First-principles data

crystal & symmetry & system & observed & method & remark & result \\
\hline
ordered In$_{0.8}$Ga$_{0.2}$P$_{0.6}$Sb$_{0.4}$ & R3m, rhombohedral & (11-20) surface, 8.5 Å film & - & DFT (PBE) & doubtful: it includes the strain energy of another functional's geometry & surface energy 0.34 J/m² \\
Al1 Ga2 Sb3 & P3m1, trigonal & (11-20) surface, 6.6 Å film & - & DFT (r2SCAN) & - & electron affinity 4.67 eV \\
Al1 As1 Bi1 Ga1 & R3m, rhombohedral & (11-20) surface, 10.5 Å film & - & DFT (LDA) & - & theoretical smallest direct gap 0.279 eV \\
MgZnAl4O8 & F-43m & - & - & DFT (PBE) & - & mean electron mass 0.35 electron masses \\
Cd1 Se1 & P6$_{3}$/mmc, hexagonal & (11-20) surface, 10.2 Å film & - & PET-OMat-S (machine-learned potential) & - & surface energy 0.17 J/m² \\
Ge1 O4 Zr1 & I4$_{1}$/a, tetragonal & - & - & SevenNet-0 (machine-learned potential) & - & energy of formation -2.54 eV per atom \\
cubic SrTiO3 & Pm-3m & - & band gap = 3.25 eV (perovskite, ellipsometry) & HSEsol & - & theoretical widest gap near the Fermi level 3.262 eV; theoretical gap between filled and empty levels 3.262 eV \\
ScNbO4 & Pmc21 & Ta substituting for Nb, 1 in 4 & - & DFT (PBE) & - & substitution energy -0.50 eV \\
MgSiN2 & R-3m & - & - & DFT (LDA) & doubtful: it includes the strain energy of another functional's geometry & energy of formation -1.32 eV per atom \\
Ge1 Se6 Sn2 & P-3m1, trigonal & point defect Bi$_\text{Sn}$, 1 in 8 & - & rev-vdW-DF2 & - & substitution energy 0.86 eV \\
O10 Sb1 Ta3 & Pmm2, orthorhombic & - & - & DFT (PBE) & - & theoretical widest gap near the Fermi level 1.363 eV; theoretical gap between filled and empty levels 1.363 eV \\
ordered AlP$_{0.5}$As$_{0.5}$ & Pmn2$_{1}$, orthorhombic & (1 0 0) surface, 3.9 Å film & - & DFT (PBEsol) & - & electron affinity 3.84 eV \\
C & Fd-3m & (111) surface, 22.7 Å film, hydrogen-capped & - & r2SCAN+D4 & - & ionization potential 3.43 eV \\
scheelite LaNbO$_{4}$ & - & - & - & MACE-MPA-0 (machine-learned potential) & - & energy of formation -3.28 eV per atom \\
Mo1 S1 Se3 V1 & P3m1, trigonal & under -1% of biaxial strain in the (0001) plane & - & rev-vdW-DF2 & - & density of states within about 0.4 eV of the Fermi level 0.383 states/eV per atom; spin polarisation near the Fermi level -19.16 %; largest spin moment on one atom 0.673 μB \\
As1 Ga1 In2 P2 & P3m1, trigonal & point defect Si$_\text{As}$ (next to 3 Ga and 1 In), 25% Si & - & DFT (PBEsol) & - & lattice constant a 4.073 Å; lattice constant c 20.38 Å; mean distance from the doped site to its 4 nearest neighbours 2.507 Å; change in volume per atom -0.408 % \\
Al1 Cd1 In1 S4 & - & point defect V$_\text{S}^{×}$ (next to 3 Cd and 1 In) in a sheet, 28-atom cell & - & DFT (PBE) & - & theoretical widest gap near the Fermi level 0.942 eV; theoretical gap between filled and empty levels 0.942 eV \\
Be3 S1 Se2 Te1 Zn1 & Cm, monoclinic & (0 1 0) surface, 3.8 Å film & - & DFT (LDA) & doubtful: it includes the strain energy of another functional's geometry & surface energy 1.01 J/m² \\
Al2 Ge1 O7 Si1 & Cm, monoclinic & (0 1 0) surface, 3.9 Å film & - & MACE-MPA-0+D3(BJ) (machine-learned potential) & doubtful: the cell's symmetry or starting geometry may have kept it from a lower structure & surface energy 2.36 J/m² \\
P1 Pb1 Te3 & R-3, rhombohedral & - & - & DFT (LDA) & doubtful: it includes the strain energy of another functional's geometry & energy of formation -0.02 eV per atom \\
SiO2 & C2221 & - & SiO2 (phase not stated): formation enthalpy = -910.9 kJ/mol (298.15 K, solid) & DFT (r2SCAN) & doubtful: it includes the strain energy of another functional's geometry & energy of formation -3.05 eV per atom \\
ordered Ge$_{1.5}$Si$_{1.5}$N$_{4}$ & R3, rhombohedral & point defect Ga$_\text{Si}$, 1 in 6 & - & PBE+D3(BJ) & doubtful: it includes the strain energy of another functional's geometry & substitution energy 2.84 eV \\
ordered W$_{0.5}$Mo$_{0.5}$HfSe$_{4}$ & Pmm2, orthorhombic & - & - & PBE+D3(BJ) & - & density of states within about 0.4 eV of the Fermi level 0.533 states/eV per atom; energy of mixing from WMo3Se8 and WHf3Se8 in the Pmm2 structure 54.23 meV/atom \\
ZnCdSe2 & R3m & (11-20) surface, 8.3 Å film & bulk ZnCdSe2 (alloy, F-43m): band gap = 2.1 eV (experimental value quoted from Adachi's 2009 compilation) & HSE06@PBE & - & theoretical band gap 2.47 eV \\
Ba1 F1 P1 Zn1 & P4/nmm, tetragonal & - & - & HSE06@PBE & - & theoretical smallest direct gap 1.175 eV \\
ordered Mg$_{0.8}$Zn$_{0.2}$O & I4/m, tetragonal & (1 1 0) surface, 18.9 Å film & - & DFT (PBEsol) & - & electron affinity 2.26 eV \\
Li3Bi & P63/mmc & (0001) surface, 8.5 Å film & - & DFT (PBEsol) & - & surface energy 0.36 J/m² \\
Ga2 O3 & - & film, in (100) orientation,, about 12 Å thick & - & RPBE & - & ionization potential 7.02 eV \\
ordered InP$_{0.5}$As$_{0.5}$ & P3m1, trigonal & (11-20) surface, 4.2 Å film & - & PBE0@PBE & - & electron affinity 2.97 eV \\
GaAl & R-3m & Si substituting for Al, 1 in 16 & - & DFT (PBE) & doubtful & density of states within about 0.4 eV of the Fermi level 0.392 states/eV per atom \\
C2 Si1 Ti1 & P3m1, trigonal & (11-20) surface, 8.0 Å film & - & DFT (PBE) & - & electron affinity 3.41 eV \\
Au1 Li1 Sn2 & P-3m1, trigonal & point defect In$_\text{Li}$, 1 in 9 & - & LAK & - & density of states within about 0.4 eV of the Fermi level 0.307 states/eV per atom \\